First-principles data

Q: What does r2SCAN meta-GGA give for hexagonal In5Sb in P-62m, hexagonal?
A: The volume is 26.9 Å³ per atom.

Task: estimate the r2SCAN+rVV10 result for triclinic CNS2F5 in P-1, triclinic.
Answer: volume 14.4 Å³ per atom
Experimentally, it has a volume of 15.72 Å³/atom (diffraction).

Task: estimate the r2SCAN meta-GGA result for BaVO2(SeO3)F in Pbca.
Answer: volume 15.5 Å³ per atom
Measurements on BaVO2(SeO3)F (Pbca) find a volume of 15.45 Å³/atom (293 K, diffraction).

Q: What does r2SCAN meta-GGA give for tetragonal Sc4RuPt3 in I4/mmm, tetragonal?
A: The volume is 17.3 Å³ per atom.

Q: What does r2SCAN meta-GGA give for orthorhombic HoNiGa2 in Cmcm, orthorhombic?
A: The volume is 16.8 Å³ per atom.

Task: estimate the r2SCAN meta-GGA result for tetragonal Rh2PtIn in I4/mmm, tetragonal.
Answer: volume 15.5 Å³ per atom

Q: What does r2SCAN+rVV10 give for orthorhombic Sr2ZnTe3 in Pnma, orthorhombic?
A: The volume is 32.4 Å³ per atom.

Q: What does r2SCAN meta-GGA give for SrSc2In9 in P4/mmm?
A: The volume is 24.4 Å³ per atom.

Q: What does r2SCAN meta-GGA give for tetragonal Sc2CrZnC in P4/mmm, tetragonal?
A: The volume is 16.1 Å³ per atom.

Task: estimate the r2SCAN+U result for rhombohedral Na3Ag3CoCl8 in R-3m, rhombohedral.
Answer: volume 22.7 Å³ per atom

Task: estimate the r2SCAN+rVV10 result for VTeSe in C2/m.
Answer: volume 23.7 Å³ per atom

Task: estimate the r2SCAN meta-GGA result for Ca2Ni4ZnSb3 in P-4m2.
Answer: volume 18.6 Å³ per atom